## MoSc in Pmma, No. 51
r²SCAN results
formation energy: 0.26 eV per atom

## epsilon-Ti2N in P42/mnm, No. 136, (110) facet
r²SCAN results
surface energy: 2.52 J/m²

## FeInB2O6 in R-3, No. 148, gap: HSE06, wavelength: 589, thickness: 500
r2SCAN+U with independent particles and HSE06's gap, where absorption reaches 1 per μm results
photon energy at which absorption reaches 1 per μm: 3.80 eV

## cubic TiSrO3 in Pm-3m, No. 221
r2SCAN, without spin-orbit coupling, over all directions results
mean electron effective mass: 0.69 electron masses
observed: electron mass = 1.8 mₑ (roughly, a density-of-states mass, at light doping, below 9 K, from the electronic specific heat, on Nb-doped single crystals)

## SnHgCu2Te3S in Cm, No. 8, (010) facet
r²SCAN results
adsorption energy of whole CH4 in r2SCAN: -0.08 eV

## HfTaSe in P4/nmm, (001) surface
r²SCAN results
adsorption energy of H by r2SCAN: 0.658 eV

## GaNi9B8 in Cmcm, No. 63
r²SCAN results
density: 7.46 g/cm³
energy above competing phases: 26 meV/atom
cohesive energy: 5.48 eV/atom
states at Fermi level: 0.45 per eV per atom

## Mn5Mg4Te3O18 in P-1, No. 2, (01-1) facet
r2SCAN+U results
remark: may be polar
surface energy: 1.10 J/m²

## GaInAg2S4 in I-4, No. 82
r²SCAN results
density: 4.76 g/cm³
energy above competing phases: 0 meV/atom
cohesive energy: 3.44 eV/atom

## NbSbO4 in Pna21, No. 33
HSE results
calculated least direct gap: 3.82 eV
observed: band gap = 3.1 eV (powder, diffuse reflectance)

## Y3InO6 in P1, (001) surface
r²SCAN results
remark: may be polar
surface energy: 1.43 J/m²

## Ti5GeSi2 in Cmcm, No. 63
r²SCAN results
volume: 15.6 Å³ per atom

## cubic double perovskite WMgPb2O6, (110) facet
HSE06, as a correction to r2SCAN results
remark: about 1.1 eV less on a face of like energy; the crystal distorts in a learned potential
electron affinity by HSE06: 3.49 eV
ionisation energy by HSE06 at the most stable face: 7.05 eV

## AgCuCa2 in Amm2, No. 38, (001) facet
RPBE results
adsorption energy of O by RPBE: -1.30 eV

## GaTi4C2 in Cmcm, No. 63
r²SCAN results
density: 5.21 g/cm³
cohesive energy: 6.06 eV/atom
states at Fermi level: 0.502 per eV per atom

## Er2SbI2 in P-3m1, No. 164
r2SCAN+D4 results
remark: 4f levels left out
calculated band gap: 0.00 eV